Calculated properties

According to DFT (PBEsol), In₂Ga₅N₇ (I4̄m2) (+1.6% biaxial strain in the (001) plane) has a cell volume per atom of 12.6 Å³ per atom. According to DFT (r2SCAN), Zr₄CN₃ (Pm3̄m) (at 7.5 GPa) has an electronic DOS in a window of about ±0.2 eV centered on the Fermi energy of 0.276 states/eV per atom, a G_VRH of 185.1 GPa, a VRH Young's modulus of 457.1 GPa, an elastic modulus C11 of 612.9 GPa, an elastic modulus C12 of 124.7 GPa and an elastic modulus C44 of 153.6 GPa. According to DFT (PBEsol), SnGeSi₂O₈ (Imm2) (+2% biaxial strain in the (010) plane) has a mh* (harmonic average over directions) of 1.286 m_e, an E(ε) − E(0) of 15.40 meV atom⁻¹ and a mean in-plane normal stress in the tension-positive convention of 12.67 GPa. According to MACE-MPA-0 (machine-learned potential), Pd₂Pt₂GeSi (P6̄m2) has a cell volume per atom of 14.9 Å³ per atom. At the DFT (r2SCAN) level, Ag3Sb (Pmm2) shows a length of lattice vector a of 3.189 Å, a unit-cell parameter b of 4.712 Å, a lattice parameter c of 5.239 Å, a crystal density of 9.394 g/cm³, an avg. NN distance rNN of 2.922 Å and a minimum first-shell distance around Sb of 2.962 Å. Experimentally, it has a = 3.008, b = 4.828, c = 5.214 Å (on the paper's own axes) and a density of 9.74 g/cm³ (dyscrasite). According to AM05, In₂ScAlN₄ (Cm) (-2% uniaxial strain along [100]) has a mh* (harmonic average over directions) of 1.226 m_e, an E(ε) − E(0) of 3.053 meV atom⁻¹ and a σ_uniaxial (tensile > 0) of -3.370 GPa. At the LDA (VWN) level, a sheet of CrOCl shows a net magnetization of 1.00 μ_B/atom. According to MACE-MPA-0 (machine-learned potential), SrAgNiAs₂ (I4̄m2) (+2% biaxial strain in the (001) plane) has a lowest zone-center optical phonon frequency (negative if imaginary) of -48.55 1/cm. According to DFT (LDA), YScInN₃ (Imm2) (remark: without LO-TO splitting) has a top zone-centre optical mode of 545 1/cm. At the PBEsol0 level, Si3H (P-3m1) (-2% biaxial strain in the (0001) plane) shows a calculated band gap of 2.20 eV. According to PBEsol+D3(BJ)-ATM, GeSiC₂ (P6̄m2) (+0.5% uniaxial strain along [0001]) has a mh* (harmonic average over directions) of 0.503 m_e. At the SevenNet-0 (machine-learned potential) level, rock salt calcium monosulfide (at 0.5 GPa) (remark: without LO-TO splitting) shows a top zone-centre optical mode of 204 1/cm. As measured, CaS (Fm-3m) at ambient pressure has a highest zone-centre phonon of 229 cm⁻¹ (single crystal, infrared reflection).